| crystal | space group | case | theory | remark | volume [Å³/atom] | observed |
|---|---|---|---|---|---|---|
| TiWAl2 | Pmmm, #47 | - | MACE-MPA-0 (machine-learned potential) | - | 15.5 | - |
| Sr2HfSnO6 | I4/m | - | DFT-LDA | - | 13.0 | - |
| LiRhAl2 | Fm-3m, #225 | - | DFT (PBE) | - | 13.9 | volume = 13.35 Å³/atom (diffraction) |
| VMn | Pm-3m, #221 | biaxial ε_∥ = -3%, (001) plane | DFT (PBE) | - | 11.4 | unstrained VMn (Pm-3m): volume = 12.19 Å³/atom (diffraction) |
| iron monoboride | Pnma, #62 | - | PET-OMat-S (machine-learned potential) | - | 8.0 | volume = 8.23 Å³/atom (300 K, diffraction) |
| ordered W0.5Mo0.5N | Pmm2, #25 | +1.5% uniaxial deformation along [010] | DFT (PBEsol) | - | 10.1 | - |
| Fe3NiTi2O8 | C2/c, #15 | - | PBE+U | - | 11.4 | - |
| InFeO3 | R-3c, #167 | - | DFT (PBEsol) | - | 10.2 | InFeO3 (P63/mmc): volume = 11.67 Å³/atom (296 K, diffraction) |
| CoPd | P-6m2 | - | r2SCAN meta-GGA | - | 13.1 | - |
| HfPtSiP | P4/nmm | - | DFT (PBEsol) | - | 15.6 | - |
| Co4GeSi3 | R3 | +2% uniaxial strain along [11-20] | SevenNet-0 (machine-learned potential) | - | 11.3 | - |
| Hf2CN | R-3m, #166 | biaxial ε_∥ = +2%, (11-20) plane | DFT (PBE) | - | 12.4 | - |
| HfMoN2 | P-6m2, #187 | - | PET-OMat-S (machine-learned potential) | - | 12.6 | - |
| O3-sodium cobalt oxide | - | external pressure of 20 GPa | MACE-MPA-0 (machine-learned potential) | - | 8.8 | - |
| TiNiSi4 | R-3m, #166 | -1% uniaxial deformation along [11-20] | DFT (PBEsol) | - | 14.4 | - |
| Sr2TiNbO6 | I4/m | -3% biaxial strain in the (001) plane | DFT (PBEsol) | - | 11.9 | - |
| wurtzite CdS | P63mc | -1.5% biaxial strain in the (0001) plane | Stillinger-Weber (force field) | - | 24.3 | unstrained CdS (P63mc): volume = 25.12 Å³/atom (diffraction) |
| K2NaWF6 | Fm-3m | - | PET-OMat-S (machine-learned potential) | - | 16.6 | - |
| MnFePd | Cm, #8 | - | PET-OMat-S (machine-learned potential) | doubtful | 13.8 | - |
| BiSb3Se3Te3 | R3m | +2.4% biaxial strain in the (001) plane | MACE-MPA-0+D3(BJ) (machine-learned potential) | - | 29.8 | - |
| Zr4IrCu3 | P4/mmm, #123 | - | RPBE | - | 18.0 | - |
| Ga4Al2PAs5 | Cm, #8 | biaxial ε_∥ = -1.5%, (100) plane | DFT (PBEsol) | - | 21.8 | - |
| Ag4AsH | R-3m, #166 | - | PET-MAD-S 1.6 (machine-learned potential) | - | 15.9 | - |
| Cs3SbAsCl9 | P3m1, #156 | - | TPSS | - | 35.1 | - |